When monoclinic Ag2HSeI in P21/m (fixed K2HSeI cell) is calculated with HISS (remark: doubtful: a control may not isolate what it is meant to, or may not be quite as described), the calculated energy band gap is 2.66 eV. As measured, unstrained GaSe (P-6m2) has a band gap of 2.0 eV (300 K). When gamma′-GaSe in R-3m (-1.5% biaxial strain in the (0001) plane) is calculated with HSE06+D3, the calculated energy band gap is 2.16 eV.